First-principles data

- SnSi2 in Imma, at 2 GPa: GGA-PBEsol density of states within about 0.2 eV of the Fermi level 0.156 states/eV per atom
- FeAl (iron monoaluminide) in Imma: HSE (remark: doubtful: it relaxed to a cell whose proportions differ from the given one's by over 8%) density of states within about 0.2 eV of the Fermi level 0.300 states/eV per atom, spin polarisation near the Fermi level -47.09 %, largest spin moment on one atom 2.849 μB; vs lab value: FeAl (Pm-3m): ordered moment 0 μB (for Fe)
- Zr3TeSe5 in P31m, fixed Ti3TeSe5 cell: rVV10 density of states within about 0.2 eV of the Fermi level 0.256 states/eV per atom
- Cd2ScZn in F-43m: GGA-PBEsol density of states within about 0.2 eV of the Fermi level 0.366 states/eV per atom, mean Fermi velocity 6.888 10⁵ m/s, shear modulus (Hill average) 31.45 GPa, Young's modulus (Hill average) 83.39 GPa, elastic constant C11 99.41 GPa, elastic constant C12 69.85 GPa
- ScHfAu4 in P4/mmm: GGA-PBEsol density of states within about 0.2 eV of the Fermi level 0.275 states/eV per atom, shear modulus (Hill average) 64.02 GPa, Young's modulus (Hill average) 169.3 GPa, elastic constant C11 196.9 GPa, elastic constant C12 151.7 GPa, elastic constant C13 109.8 GPa
- HfVCN in Pmn21: BEEF-vdW density of states within about 0.2 eV of the Fermi level 0.360 states/eV per atom
- ordered Ta0.5Nb0.5MoP2 in Amm2: LDA density of states within about 0.2 eV of the Fermi level 0.464 states/eV per atom
- TaPd in Pmma: GGA-PBEsol density of states within about 0.2 eV of the Fermi level 0.945 states/eV per atom, mean Fermi velocity 3.651 10⁵ m/s
- Re3Si4 in I4/mmm, external pressure of 16 GPa: HSE density of states within about 0.2 eV of the Fermi level 0.296 states/eV per atom
- WMo8 in I4/mmm, biaxially strained by +3.6% in the (100) plane, cell otherwise fixed: GGA-PBEsol density of states within about 0.2 eV of the Fermi level 0.637 states/eV per atom, energy relative to the unstrained cell 77.13 meV/atom, mean in-plane stress, positive in tension 20.56 GPa
- VMoSi in Ima2, on the lattice of TiMoSi: TM density of states within about 0.2 eV of the Fermi level 1.002 states/eV per atom
- MgTaN2 in R-3m: AM05 density of states within about 0.2 eV of the Fermi level 0.256 states/eV per atom, mean Fermi velocity 6.821 10⁵ m/s
- YTaB4 in P6/mmm: GGA-PBEsol density of states within about 0.2 eV of the Fermi level 0.146 states/eV per atom, shear modulus (Hill average) 228.1 GPa, Young's modulus (Hill average) 518.2 GPa, elastic constant C11 561.7 GPa, elastic constant C12 47.83 GPa, elastic constant C13 123.0 GPa
- half-Heusler DyPdBi: LDA (remark: not the ground state) density of states within about 0.2 eV of the Fermi level 2.727 states/eV per atom, mean Fermi velocity 0.305 10⁵ m/s, spin polarisation near the Fermi level -95.60 %, largest spin moment on one atom 5.040 μB
- SrYSi in I4/mmm: r²SCAN density of states within about 0.2 eV of the Fermi level 0.288 states/eV per atom
- Ti4NO in P2/m: HSE density of states within about 0.2 eV of the Fermi level 0.283 states/eV per atom, shear modulus (Hill average) 148.8 GPa, Young's modulus (Hill average) 361.7 GPa, Poisson's ratio (Hill average) 0.215, longitudinal speed of sound in a polycrystal 8.961 km/s, transverse speed of sound in a polycrystal 5.398 km/s
- ZrN (zirconium nitride) in P-62m, -1.2% equibiaxial strain in (0001): r²SCAN density of states within about 0.2 eV of the Fermi level 0.627 states/eV per atom, energy relative to the unstrained cell 5.176 meV/atom, mean in-plane stress, positive in tension -5.403 GPa
- ScRuNiZn in Pmmm: HISS density of states within about 0.2 eV of the Fermi level 0.285 states/eV per atom, mean Fermi velocity 6.928 10⁵ m/s
- CdAl4N4Te in R3m: HSE density of states within about 0.2 eV of the Fermi level 0.112 states/eV per atom
- TiFeO3 in R3c: WC density of states within about 0.2 eV of the Fermi level 0.684 states/eV per atom, largest spin moment on one atom 3.420 μB; vs lab value: TiFeO3 (ilmenite, R-3): ordered moment 4 μB (for Fe)
- ordered W0.125Mo0.875 in Cmmm: GGA-PBEsol density of states within about 0.2 eV of the Fermi level 0.547 states/eV per atom
- Fe2Ni3Ag in P4/mmm: LDA density of states within about 0.2 eV of the Fermi level 0.858 states/eV per atom, spin polarisation near the Fermi level -29.47 %, largest spin moment on one atom 2.393 μB
- Ru2Si in P-62m: AM05 density of states within about 0.2 eV of the Fermi level 0.761 states/eV per atom
- ordered Ta0.5Nb0.5As0.5P0.5 in Pmm2, -3% equibiaxial strain in (001): HSE12s density of states within about 0.2 eV of the Fermi level 0.107 states/eV per atom, energy relative to the unstrained cell 37.52 meV/atom, mean in-plane stress, positive in tension -12.34 GPa